Calculated properties

| crystal | space group | system | experiment | functional | remark | result |
|---|---|---|---|---|---|---|
| Sb2Se2Te | R-3m | -3% strain along [11-20], no Poisson relaxation | - | HSE12s+SOC | - | calculated smallest direct gap 0.308 eV |
| Sn2AlAg3Sr6 | C2 | - | - | GGA-PBEsol | - | shortest Ag nearest-neighbour distance 2.710 Å; maximum distance from Ag to its first-shell neighbors 2.934 Å |
| CdSrO2 | R-3m | - | - | vdW-DF2 | - | formation energy per atom -2.2 eV atom⁻¹ |
| ordered ZnSe0.2Te0.8 | Imm2 | - | - | PET-OMat-S (machine-learned potential) | without LO-TO splitting | highest optical phonon frequency at Γ 200 cm^-1 |
| In2AgSc | Fm-3m | - | - | GGA-PBEsol | - | mean atomic volume 20 Å³/atom |
| TiMoSe2Te2 | P2/m | - | - | r²SCAN+rVV10 | - | N(E) within ~0.2 eV of EF 0.652 states/eV per atom; GH 21.75 GPa; Hill Young's modulus EH 54.60 GPa; isotropic Poisson ratio (VRH) 0.255 |
| Ni2RuW | I4/mmm | - | - | GGA-PBEsol | doubtful | avg. Fermi velocity vF 2.475 10⁵ m/s |
| Hf2RuRh | Fm-3m | - | - | r2SCAN meta-GGA | - | mean atomic volume 17 Å³/atom |
| NbTa2 | Fd-3m | on the lattice of ZrTa2 | - | GGA-PBEsol | - | resistivity ρ at 300 K 86 micro-ohm cm |
| AlRh4Ti5 | P4/mmm | - | - | DFT-LDA | - | N(E) within ~0.2 eV of EF 1.185 states/eV per atom |
| ZnSr4O5 | I4 | - | - | DFT-LDA | - | calculated band-gap energy 2.5 eV |
| ZnMg3STe3 | R3m | - | - | r2SCAN meta-GGA | - | electron effective mass 0.19 mₑ |
| ordered SrS0.25Se0.75 | P4/mmm | - | - | DFT-LDA | - | hole effective mass (harmonic mean over directions) 0.413 mₑ; GH 32.52 GPa; Hill Young's modulus EH 80.72 GPa; C11 92.90 GPa; C12 46.53 GPa |
| AgRh2La2 | P2/m | +1.2% biaxial strain parallel to (001) | - | r2SCAN meta-GGA | - | maximum distance from La to its first-shell neighbors 2.891 Å; lattice strain Δd/d0 of the (001) planes -0.973 % |
| Pd5ScSi | P4/mmm | - | - | PET-MAD-S 1.6 (machine-learned potential) | - | formation energy per atom -0.8 eV atom⁻¹ |
| InTlRb2Br4 | P2/m | - | - | GGA-PBEsol | - | mean atomic volume 38 Å³/atom |
| GaNi2 | I4/mcm | at a pressure of 8 GPa | - | GGA-PBEsol | - | N(E) within ~0.2 eV of EF 0.694 states/eV per atom |
| Cu2Ir3La | P6/mmm | - | - | r2SCAN meta-GGA | - | crystal density 13.99 g/cm3; average nearest-neighbor distance ⟨dNN⟩ 2.635 Å; length of lattice vector a 5.337 Å; c-axis lattice parameter 4.054 Å; mean bond length between the Ir site and its 8 nearest neighbours 2.607 Å |
| CdI2-type SiS2 | - | -1% uniaxial strain parallel to [11-20] | - | r²SCAN0 | - | calculated smallest direct gap 3.886 eV |
| B1 BaO | - | shear strain of +3% between the [001] and [110] directions | unstrained BaO (Fm-3m): highest zone-centre phonon 146 cm⁻¹ (infrared TO mode) | GGA-PBEsol | without LO-TO splitting | highest optical phonon frequency at Γ 79 cm^-1 |
| PbCd5Se6 | R3 | - | - | SevenNet-0 (machine-learned potential) | - | lowest ω_opt(Γ) (< 0 if imaginary) 28.96 cm^-1 |
| SnGeSi2O8 | Immm | - | - | HSE06 hybrid DFT | - | calculated smallest direct gap 4.703 eV; hole effective mass (harmonic mean over directions) 1.309 mₑ |
| CaAlSnH | P3m1 | - | - | PET-OMat-S+D3(BJ) (machine-learned potential) | - | formation energy per atom -0.4 eV atom⁻¹ |
| ordered PtS1.75Te0.25 | R3m | - | - | PET-MAD-S 1.6 (machine-learned potential) | without LO-TO splitting | highest optical phonon frequency at Γ 335 cm^-1 |